Simulation summary

Mo substituting for W in VWGeSi3 (Amm2) (1 in 6) was studied in r2SCAN meta-GGA, where its density of states N(E) averaged over approximately E<sub>F</sub> ± 0.4 eV equals 0.317 states/eV per atom.
Co substituting for Rh (site 2 of 2) in Ru3Rh (P-6m2) (16.7% Co) was studied in r2SCAN meta-GGA, where its density of states N(E) averaged over approximately E<sub>F</sub> ± 0.4 eV equals 0.933 states/eV per atom, its spin polarization near the Fermi level equals 0.32 % and its highest spin moment of any atom equals 1.783 Bohr magnetons.
Within r2SCAN meta-GGA, a neutral gallium vacancy defect (Vac<sub>Ga</sub>) in tetragonal Ca<sub>4</sub>CuGa (I422) (24-atom supercell, referenced to the pure elements) is found to have a defect formation enthalpy ΔH<sub>f</sub> of 1.15 eV.
Within r2SCAN meta-GGA, RhNaF6 (001) (Fm-3m) (d_slab = 4.2 Å) is found to have a γ<sub>surf</sub> of 0.07 J m-2.
A substitutional zinc impurity at the gold site (Zn<sub>Au</sub>) in hexagonal BaAuCu (P-6m2) (1 of 8 replaced) was studied in SG4 (remark: doubtful), where its density of states N(E) averaged over approximately E<sub>F</sub> ± 0.4 eV equals 0.431 states/eV per atom.
triclinic Cu<sub>4</sub>Zn<sub>2</sub>Sn<sub>2</sub>TeS<sub>5</sub>Se<sub>2</sub> (P1) (near configuration) was studied in DFT (PBEsol), where its pair binding energy (negative = bound) equals 0.052 eV.
The (100) surface of Nb6PtGa (I4/mmm) (9.5 Å film) was studied in HSE12s, where its work function Φ equals 4.57 eV.
Within MACE-MPA-0 (machine-learned potential), a neutral germanium vacancy defect (Vac<sub>Ge</sub>) (site 2 of 8) in monoclinic Sn<sub>3</sub>Ge<sub>4</sub> (Cm) (Sn-rich environment, 42 atoms per supercell) is found to have a defect formation enthalpy ΔH<sub>f</sub> of 0.74 eV.
Within DFT (PBEsol), a substitutional platinum impurity at the vanadium site (Pt<sub>V</sub>) in cubic spinel ZnV<sub>2</sub>O<sub>4</sub> (1 of 8 replaced) (remark: not the ground state) is found to have a lattice parameter along the a axis of 8.378 Å, an average distance from the dopant site to its 6 nearest neighbors of 2.105 Å and a change in cell volume per atom of 1.916 %.
orthorhombic Hf<sub>20</sub>MoGe<sub>11</sub> (Amm2) was studied in OFR2, where its density of states N(E) averaged over approximately E<sub>F</sub> ± 0.4 eV equals 0.574 states/eV per atom.
Within r2SCAN meta-GGA, a (110)-oriented tetragonal BaGeAs<sub>2</sub> surface (I-42d) (film 13.2 angstroms in thickness) is found to have a γ<sub>surf</sub> of 0.43 J m-2.
Sn3PbO8 (Pm) was studied in MS0, where its hole conductivity effective mass (directional harmonic mean) equals 1.932 m_e.
In the lab, bulk P0.5As0.5 (alloy, Cmce) shows a band gap of 0.26 eV (absorption edge from polarised infrared reflection). A two-dimensional crystal of monoclinic AsP (P2<sub>1</sub>/m) (3 layers thick) was studied in HSE06+D3(BJ), where its calculated E<sub>g</sub> equals 1.20 eV.
Within DFT (PBEsol), a neutral niobium vacancy defect (Vac<sub>Nb</sub>) in tetragonal Hf<sub>2</sub>NbAl (P4/mmm) (32-atom simulation cell) is found to have a density of states N(E) averaged over approximately E<sub>F</sub> ± 0.4 eV of 0.941 states/eV per atom.
Within r2SCAN meta-GGA, the (0001) surface of Sr3IrN3 (P63/m) (7.9 Å film) is found to have a work function Φ of 2.84 eV.
Within MS-B86bl, a neutral nickel vacancy defect (Vac<sub>Ni</sub>) (next to 8 Ni and 4 Zn) in tetragonal RuNi<sub>6</sub>Zn (P4/mmm) (32-atom simulation cell) is found to have a density of states N(E) averaged over approximately E<sub>F</sub> ± 0.4 eV of 1.301 states/eV per atom.